Calculated properties

orthorhombic CuBaO2 (Pnma, no. 62)
functional: HSE06
calculated minimum direct band gap: 3.20 eV
D_calc: 5.96 g cm⁻³
decomposition energy (negative if stable): 47 meV/atom

Mg2Pd3Ti2O12 (P-1)
functional: r2SCAN+U
calculated minimum direct band gap: 1.92 eV

monoclinic FeNiYCaO6 (Pc, no. 7)
functional: r2SCAN+U
calculated minimum direct band gap: 0.46 eV

triclinic CrBiBPTe6 (P1, no. 1)
functional: r2SCAN+rVV10
calculated minimum direct band gap: 0.87 eV

orthorhombic Ge3N4 (Imma, no. 74)
functional: HSE06
calculated minimum direct band gap: 2.05 eV

Sc2O3 (Pmma)
functional: r2SCAN
calculated minimum direct band gap: 3.45 eV
experiment: Sc2O3 (Ia-3): optical gap 5.65 eV (polycrystal, Tauc analysis of the UV absorption edge)

trigonal K3Sr7V3O24S3F2 (P3, no. 143)
functional: HSE06
calculated minimum direct band gap: 5.91 eV
D_calc: 3.57 g cm⁻³
decomposition energy (negative if stable): 19 meV/atom

AgNiF4 (I41md)
functional: HSE06
calculated minimum direct band gap: 1.74 eV

triclinic VAg2Cs4PS8 (P1, no. 1)
functional: HSE06
calculated minimum direct band gap: 2.60 eV
D_calc: 3.42 g cm⁻³

Sb2Se2S (R-3m)
functional: HSE06
calculated minimum direct band gap: 0.31 eV
experiment: Sb2Se2S (alloy, Pnma): band gap 1.25 eV (nanostructure, optical absorption)

trigonal RuTlO3 (P-31c, no. 163)
functional: HSE06
calculated minimum direct band gap: 1.39 eV

monoclinic Cr3O5 (C2/c, no. 15)
functional: HSE06
calculated minimum direct band gap: 1.41 eV
D_calc: 5.02 g cm⁻³

orthorhombic BeZnTe2 (Cmmm, no. 65)
functional: r2SCAN+rVV10
calculated minimum direct band gap: 2.19 eV

orthorhombic MoFe2O6 (Cmc21, no. 36)
functional: HSE06
calculated minimum direct band gap: 3.66 eV
D_calc: 3.76 g cm⁻³
decomposition energy (negative if stable): 57 meV/atom

monoclinic GaGeSi2N5 (P21/m, no. 11)
functional: r2SCAN
calculated minimum direct band gap: 3.23 eV

cubic CuLi2As (F-43m, no. 216)
functional: HSE06
calculated minimum direct band gap: 1.45 eV

trigonal ReCr3O8 (P-3m1, no. 164)
functional: HSE06
calculated minimum direct band gap: 0.80 eV

monoclinic CuCF6 (P21, no. 4)
functional: r2SCAN+rVV10
calculated minimum direct band gap: 1.57 eV

MgBe(SeO4)2 (P-4)
functional: HSE06
calculated minimum direct band gap: 6.34 eV

trigonal Sb14B19N19Te14S7 (P3, no. 143)
functional: HSE06
calculated minimum direct band gap: 1.25 eV
calculated band gap with SOC: 0.82 eV

wurtzite LaN (P63mc)
functional: r2SCAN
calculated minimum direct band gap: 1.76 eV

tetragonal CsPO3 (P-421c, no. 114)
functional: r2SCAN0
calculated minimum direct band gap: 7.58 eV
D_calc: 3.23 g cm⁻³
decomposition energy (negative if stable): 39 meV/atom

rhombohedral Ga6Sr2O9S2 (R32, no. 155)
functional: r2SCANh
calculated minimum direct band gap: 4.59 eV
calculated band gap with SOC: 4.18 eV
D_calc: 4.87 g cm⁻³
decomposition energy (negative if stable): 51 meV/atom

BaO (I4/m)
functional: r2SCAN
calculated minimum direct band gap: 1.57 eV
experiment: BaO (NaCl type, Fm-3m): smallest direct gap 3.98 eV (single crystal, 2 K, direct gap at X point)

trigonal ZnSb2Te4 (P-3m1, no. 164)
functional: HSEsol
calculated minimum direct band gap: 0.61 eV
calculated band gap with SOC: 0.20 eV
D_calc: 6.28 g cm⁻³
decomposition energy (negative if stable): 33 meV/atom

orthorhombic Mo2BaO6 (P212121, no. 19)
functional: r2SCAN
calculated minimum direct band gap: 0.65 eV

V2O5 (Pnma)
functional: HSE06
calculated minimum direct band gap: 3.73 eV
experiment: V2O5 (Pmmn): smallest direct gap 2.3 eV (powder, diffuse reflectance)

orthorhombic V3O5 (Cmc21, no. 36)
functional: r2SCAN+U
calculated minimum direct band gap: 0.52 eV
experiment: V3O5 (monoclinic, low-temperature, P2/c): optical gap 0.62 eV (below the 430 K transition, optical data)

trigonal Mn2ZnNa8O3F8 (P3m1, no. 156)
functional: r2SCAN+U
calculated minimum direct band gap: 1.31 eV

triclinic MoCs10As14O3SI2 (P1, no. 1)
functional: HSE06
calculated minimum direct band gap: 1.34 eV
calculated band gap with SOC: 1.27 eV

tetragonal Ga2In3Cu3P2S6 (P-42c, no. 112)
functional: HSE06
calculated minimum direct band gap: 1.63 eV

Pb2RuO4 (P42/mbc)
functional: HSE06
calculated minimum direct band gap: 1.95 eV